First-principles data

WTc3 (space group P42/mmc) by r2SCAN meta-GGA → formation energy per atom 0.10 eV atom⁻¹
Ni2AlSi3 (space group P-4m2) by r2SCAN meta-GGA → formation energy per atom -0.48 eV atom⁻¹
ZnPt2S3 (space group I-4m2) by HSE06 hybrid DFT → formation energy per atom -0.68 eV atom⁻¹
RuTa4Te4 (space group Ibam) by vdW-DF3-opt2 → formation energy per atom -0.27 eV atom⁻¹
MgCd4Ge2Te4Se3 (space group P3m1) by r2SCAN meta-GGA → formation energy per atom -0.56 eV atom⁻¹
ZrPdPb (space group F-43m) by r2SCAN meta-GGA → formation energy per atom -0.54 eV atom⁻¹
Cu4Se3 (space group R-3m) by optB86b-vdW → formation energy per atom -0.06 eV atom⁻¹
YZr3N4 (space group Pm-3m) by r2SCAN meta-GGA → formation energy per atom -1.91 eV atom⁻¹
zincblende MgTe by r2SCAN meta-GGA → formation energy per atom -1.06 eV atom⁻¹ [expt.: MgTe (P63mc): formation enthalpy = -208 kJ/mol (powder, tabulated experimental enthalpy)]
Heusler LaAu2In by r2SCAN meta-GGA → formation energy per atom -0.76 eV atom⁻¹
Ni2Co3O9 (space group P-1) by r2SCAN meta-GGA → formation energy per atom -1.06 eV atom⁻¹
CuMg2Se6 (space group P-3) by r2SCAN+rVV10 → formation energy per atom -0.68 eV atom⁻¹
BaCuVO4 (space group P21) by r2SCAN+U → formation energy per atom -2.39 eV atom⁻¹
Be2PdSe3 (space group P42/mmc) by r2SCAN meta-GGA → formation energy per atom -0.73 eV atom⁻¹
Y4SbTe3 (space group Pm-3m) by r2SCAN+rVV10 → formation energy per atom -1.53 eV atom⁻¹
NiPt4S5 (space group P42/mmc) by r2SCAN meta-GGA → formation energy per atom -0.51 eV atom⁻¹